PET-MAD-S 1.6 (machine-learned potential) gives neutral antisite carbon on the silicon sublattice (C(Si)) (site 2 of 4) in Si6C5Ge (space group No. 25) (supercell size: 48 atoms, reference: pure elements) an energy of formation of 2.7 eV.
r²SCAN predicts that SnGeSi4 (space group No. 20) has a conduction-band effective mass of 0.27 mₑ.
PBE+D3(BJ) gives the neutral hydrogen interstitial (H(i)) in MgGaN (magnesium gallium nitride) (space group No. 129) (supercell size: 24 atoms, reference: pure elements) (remark: doubtful: it includes the strain energy of another functional's geometry) an energy of formation of 0.4 eV.
GGA-PBEsol gives an aluminum-on-tin substitution (Al(Sn)) in PbSnSSe (space group No. 160) (1-in-7 replacement) a lattice constant a of 4.179 angstrom, a lattice parameter c of 20.22 angstrom, an average distance from the dopant site to its 6 nearest neighbors of 2.573 angstrom and a volume change per atom of -1.987 %.
GGA-PBEsol gives the (11-20) ordered GaAs0.5Sb0.5 surface (space group No. 156) (d_slab = 8.3 Å) a surface energy γ of 0.5 J/m^2.
DFT-LDA predicts that a 2D sheet of phosphorus (P) has a VBM depth below vacuum of 6.3 eV.
HSE06@PBE predicts that the (001) surface of anatase-type ZrO2 (space group I41/amd) (13.5 Å film) has a calculated min. direct gap of 5.189 eV. When bulk ZrO2 (monoclinic, P21/c) is measured, the smallest direct gap is 5.3 eV (electron energy loss spectroscopy).
SevenNet-l3i5 (machine-learned potential) gives ScInGa2O6 (scandium indium gallium oxide) (space group No. 164) an elastic modulus C44 of 93.07 GPa.